DFT results

Ag2CdSiTeS3 [Cm] | evGW0 | computed band gap: 1.80 eV
Ni2Pd [I4/mmm] | r2SCAN meta-GGA | volume: 12.1 Å³ per atom
Ge2TeS [R3m] | r2SCAN+rVV10 | volume: 23.8 Å³ per atom
SrAg3As2 [C2/m] | r2SCAN+rVV10 | volume: 21.2 Å³ per atom
Y2NiS [Cmcm] | r2SCAN meta-GGA | net moment: 0.00 μB per atom
β-magnesium silver antimonide | r2SCAN meta-GGA | shear modulus: 18 GPa | Young's modulus: 48 GPa [experimental value: MgAgSb (I-4c2): Young's modulus 55 GPa (polycrystal, nanostructure, indentation)]
Ba8Ti3Nb4O24 [P3m1] | r2SCAN meta-GGA | net moment: 0.00 μB per atom
Bi3SnS6 [Cmc21], (1 3 0) surface plane | r2SCAN+rVV10 | work function: 5.02 eV
calcium tetraboride (CaB4) [P4/mbm], (1 0 0) surface plane | DFT-LDA | work function: 3.87 eV
SrCa3O4 [Pm-3m] | a hybrid's calculation of manganese's light (HSE06 ΔSCF on r2SCAN+U's structure, scaled to measurement) | energy of Mn²⁺'s emission: 2.112 eV
Sc8MgC5 [C2/m] | r2SCAN meta-GGA | elongation of the equilibrium shape: 1.09 | flatness of the equilibrium shape: 1.11 | share of the equilibrium shape on its main form of face: 21 % | mean surface energy of the equilibrium shape: 1.397 J/m² | formation energy of a 5 nm particle: -0.356 eV per atom | sphericity of the equilibrium shape: 0.92
SrNi3Sb2 [C2/m], (100) surface, slab: large | learned potential, on a structure that it relaxed and DFT didn't | adsorption energy of C by a learned potential, on a structure that it relaxed and DFT didn't: 1.35 eV
normal spinel magnesium gallate | r2SCAN meta-GGA | hole self-trapping energy: 0.47 eV | depth of the self-trapped hole's level: 1.75 eV | depth of the level of a hole self-trapped on O: 1.75 eV
α-molybdenum disilicide [I4/mmm], (1 0 3) surface plane | r2SCAN meta-GGA | surface energy: 2.42 J/m²
Yb2Te5O13 [P-1] | HSE06 hybrid DFT | computed least direct gap: 3.80 eV
TbRe2SiC [Cmcm], (1 1 2) surface plane | RPBE | adsorption energy of H by RPBE: -0.90 eV
La8Hf15CoIr16 [P-4m2] | r2SCAN meta-GGA | energy of formation: -0.85 eV per atom
SrCa4O5 [C2/m] | r2SCAN meta-GGA | net moment: 0.00 μB per atom
potassium bismuth sulfide (KBiS2) [R-3m] | the study of doping limits (r2SCAN, against HSE06's band edges) | n-type doping limit below the conduction-band bottom: 0.13 eV | p-type doping limit above the valence-band top: 0.73 eV | higher doping limit: 0.73 eV
La3Ni3Al [Cmcm], (0 1 0) surface plane | r2SCAN meta-GGA | adsorption energy of whole CH4 in r2SCAN: -0.10 eV
KGaGe [P63/mmc] | r2SCAN meta-GGA | volume: 27.9 Å³ per atom
BaCa2Zn2 [Cmmm] | r2SCAN meta-GGA | computed band gap: 0.00 eV
Hf2TiSi2 [P4/mbm] | r2SCAN meta-GGA | largest atomic moment: 0.67 μB | magnetisation: 0.00 T | size of the spin polarisation at Fermi level: 0.00 % | lead of parallel spins over the best other order: -30 meV per magnetic atom
Ag2MgGeSe4 [Pc] | r2SCAN+rVV10 | shear modulus: 13 GPa | Young's modulus: 36 GPa
LaScSe3 [Pnma] | HSE06+D3 | net moment: 0.00 μB per atom
Sc5GeSe5 [C2/m] | r2SCAN meta-GGA | computed band gap: 0.00 eV
Lu2TiO5 [Cmcm] | r2SCAN meta-GGA | volume: 13.9 Å³ per atom
Pb5Nb3O12F [P63/m], (0001) surface plane | the study of adsorption in HSE06 (starting from r2SCAN's structures) | adsorption energy of H by HSE06: 0.72 eV
CaAgAsO4 [Cmcm] | r2SCAN meta-GGA | volume: 13.9 Å³ per atom
W11Al4 [P42/mnm], (1 0 1) surface plane | r2SCAN meta-GGA | work function: 4.35 eV
ZnGa2GeN4 [Pmn21] | HSE06 with spin-orbit coupling where it matters, at 300 K | density-of-states mass of the electrons in HSE06: 0.21 mₑ
chalcopyrite lithium indium diselenide, (1 1 0) surface plane | r2SCAN meta-GGA | adsorption energy of whole H2 in r2SCAN: -0.09 eV